{"formula": "HfCoGa5", "sg": "P4/mmm", "xc": "HSE06", "atomic volume [A^3/atom]": 15.8}
{"formula": "ZrRu2Si", "sg": "Fm-3m", "xc": "BLYP", "atomic volume [A^3/atom]": 15.8}
{"formula": "Ti2Ge", "sg": "P-62m", "xc": "r²SCAN", "atomic volume [A^3/atom]": 16.2}
{"formula": "Ga2AlBAs4", "sg": "P3m1", "xc": "vdW-DF3-opt1", "atomic volume [A^3/atom]": 20.6}
{"formula": "MnMoAl", "sg": "P4/nmm", "xc": "r²SCAN", "atomic volume [A^3/atom]": 13.5}
{"formula": "SrTiNiAs2", "sg": "I-4m2", "xc": "optB86b-vdW", "atomic volume [A^3/atom]": 20.0}
{"formula": "InGaSb2", "sg": "P-4m2", "case": "3 + 3 superlattice", "xc": "PBEsol", "atomic volume [A^3/atom]": 31.6}
{"formula": "K2CuAuO4", "sg": "Amm2", "xc": "r²SCAN", "atomic volume [A^3/atom]": 18.3}
{"formula": "V2Ru3Cu", "sg": "P4/mmm", "xc": "r²SCAN", "atomic volume [A^3/atom]": 13.1}
{"formula": "2H-WSe2", "case": "+1.5% biaxial strain in the (0001) plane", "xc": "GFN1-xTB (tight binding)", "atomic volume [A^3/atom]": 19.3, "experimental value": "unstrained WSe2 (P63/mmc): volume = 20.26 Å³/atom (diffraction)"}
{"formula": "Li2ZnBrCl3", "sg": "Cm", "xc": "vdW-DF-cx", "atomic volume [A^3/atom]": 24.3}
{"formula": "AlInGa2O6", "sg": "Cm", "xc": "SevenNet-l3i5+D3(BJ) (machine-learned potential)", "atomic volume [A^3/atom]": 11.3}
{"formula": "NaAlAsH", "sg": "P6_3mc", "case": "at 3 GPa", "xc": "PBE0", "atomic volume [A^3/atom]": 17.4}
{"formula": "AlInGa2S4Se2", "sg": "P1", "case": "+1.6% uniaxial strain along [010]", "xc": "r²SCAN", "atomic volume [A^3/atom]": 24.3}
{"formula": "MgBeZn2Se4", "sg": "P3m1", "xc": "PBEsol+U", "atomic volume [A^3/atom]": 21.7}
{"formula": "Ba5Mg", "sg": "P-62m", "xc": "r²SCAN", "atomic volume [A^3/atom]": 54.8}